DFT results

compound  space group  case  lab value  method  remark  average volume per atom [Å3/atom]
ordered MoS0.25Se1.75  No. 6  -  -  GFN1-xTB (tight binding)  doubtful: it relaxed to a cell whose proportions differ from the given one's by over 8%  20
BiSbSeTe2  Cm  -  -  PBE+D3  -  32
tantala  No. 65  +0.5% equibiaxial strain in (001)  unstrained Ta2O5 (Pmmm): volume 12.73 Å³/atom (diffraction)  DFT (PBEsol)  -  14
Ca2TiSnO6  P4/mmm  -  -  DFT (r2SCAN)  -  12
Mn3Co3Pt2  No. 99  -2% equibiaxial strain in (001)  -  DFT (PBE)  not the ground state  13
SnGe7  Amm2  -  -  DFT (PBEsol)  -  26
ordered GaP0.4As0.6  No. 8  -  -  GFN1-xTB (tight binding)  -  23
ordered HgS0.125Te0.875  No. 47  -  -  optB88-vdW  -  28
MgCdZn2O4  Amm2  -1% uniaxial strain along [100]  -  DFT (PBEsol)  -  13
Nb3VSe6  No. 182  +0.75% uniaxial strain parallel to [1-100]  -  DFT (PBEsol)  -  19
Li2I3  No. 167  8 GPa  -  MACE-MPA-0 (machine-learned potential)  doubtful: it relaxed to a cell whose proportions differ from the given one's by over 8%  24
ordered CuIn0.25Ga0.75O2  No. 164  -1.5% equibiaxial strain in (0001)  -  SevenNet-l3i5 (machine-learned potential)  -  12